First-principles data

Calculations on Ti7CrGa4 (P6_3/mmc, hexagonal) with r²SCAN yield a shear modulus of 75 GPa and a Young's modulus of 185 GPa.

Calculations on Rb2NiSe3 (P2_1/m, monoclinic) with r²SCAN yield a magnetic moment of 0.00 μB/atom.

With G0W0 from HSE06 with spin-orbit coupling, we obtain for ZnSn2Sb2 (I41/amd) (start: HSE06) a margin of the class by G0W0 of 0.18 eV, an inversion energy by G0W0 (negative if inverted) of -0.26 eV and a lasting inversion energy by G0W0 of 0.00 eV.

With r²SCAN, we obtain for the (321) surface of Ta4H3 (I-43d) a surface energy of 2.19 J/m2.

With r²SCAN, we obtain for ZnGa2ZrN4 (P3m1, trigonal) (nonmagnetic calculation) a volume of 11.8 Å³/atom.

Calculations on K4AgCuSiF12 (I4_1md, tetragonal) with r2SCAN+U+rVV10 yield a volume of 15.0 Å³/atom.

With r²SCAN, we obtain for TaFe2C (I4/mmm) a bulk modulus of 225 GPa.

With r²SCAN, we obtain for Pt3Ge5 (P6_3/mmc, hexagonal) a formation energy of -0.33 eV/atom.

With r²SCAN, we obtain for the (210) Fe2VAl surface (Fm-3m, cubic) (nonmagnetic calculation) a surface energy of 3.64 J/m2.

With r²SCAN, we obtain for SrBiNbO5 (Pnma) a computed least direct gap of 3.13 eV.

Calculations on Zr2WMn2Fe (Cmcm, orthorhombic) with r²SCAN yield a largest atomic moment of 2.97 μB, a magnetisation of 0.00 T, a size of the spin polarisation at Fermi level of 0.00 % and a lead of parallel spins over the best other order of -25 meV per magnetic atom.

With r²SCAN, we obtain for YAl3O6 (C2/c) (no spin) a formation energy of -3.45 eV/atom.

With r2SCAN+rVV10, we obtain for NiSc2Se5 (P-3) a volume of 22.3 Å³/atom.

With r2SCAN+rVV10, we obtain for GaSi2Sb (Pmn2_1, orthorhombic) a volume of 23.9 Å³/atom.

Calculations on ZrWMoO7 (P-1, triclinic) with r2SCAN+rVV10 yield a volume of 11.8 Å³/atom.

Calculations on the (114) AgCuZnGeTe4 surface (I-4, tetragonal) with r2SCAN+rVV10 yield a surface energy of 0.53 J/m2.

Calculations on MoF3 (R-3c) with r2SCAN+U yield a volume of 14.2 Å³/atom. As measured, it has a volume of 14.10 Å³/atom (diffraction).

Calculations on V2Mn3Ge (Immm, orthorhombic) with r²SCAN yield a largest atomic moment of 3.21 μB, a magnetisation of 0.71 T and a size of the spin polarisation at Fermi level of 71 %.

Calculations on the (110) TiNbAsSe surface (Pmc2_1, orthorhombic) with GGA-PBEsol yield a work function of 4.44 eV.

Calculations on Hf3W2Tc4Zn (P4mm, tetragonal) with a learned potential, on a structure that the potential relaxed and DFT didn't yield a volume by a learned potential, on a structure that it relaxed and DFT didn't of 16.41 Å³ per atom, a formation energy by a learned potential, on a structure that it relaxed and DFT didn't of -0.256 eV per atom and an energy above rivals by a learned potential, on a structure that it relaxed and DFT didn't of 82 meV per atom.

Calculations on the (100) MgVSiO4 surface (P4_122, tetragonal) with r²SCAN (remark: may be polar) yield a surface energy of 1.93 J/m2.

With HSE, we obtain for Ca3LaSb3 (R3c, rhombohedral) a computed band gap of 0.57 eV.

Calculations on Hf2NbO6 (P21/c) with r²SCAN yield an energy above competing phases of 32 meV/atom and a states at Fermi level of 0.02 per eV per atom.

With r2SCAN+U, we obtain for Ca4TiO5 (R-3, rhombohedral) a formation energy of -3.11 eV/atom.

With r²SCAN, we obtain for Na2Zr2As2O (I4/mmm, tetragonal) a formation energy of -1.47 eV/atom.

Calculations on the (20-21) Zr3TaOs3Si2 surface (P-62m, hexagonal) with r²SCAN yield a surface energy of 2.44 J/m2.

Calculations on CaMg2Te3 (Cmc21) with r²SCAN yield a volume of 36.9 Å³/atom.

Calculations on YTi3N5 (Cmcm) with r²SCAN yield a volume of 10.7 Å³/atom.

With HSE, we obtain for Mn11As4Te5 (Cmme) a computed band gap of 1.55 eV.

Calculations on WC-type RuB (nonmagnetic calculation) with r²SCAN yield a density of 9.24 g/cm³, a cohesive energy of 6.60 eV/atom and a states at Fermi level of 0.252 per eV per atom.

Calculations on MoGeBi (Cccm) with r2SCAN+rVV10 yield a density of 9.61 g/cm³, an energy above competing phases of 76 meV/atom, a cohesive energy of 4.24 eV/atom and a states at Fermi level of 0.24 per eV per atom.

Calculations on Mn2TiTe4 (C2/m) with r²SCAN yield a computed band gap of 0.00 eV.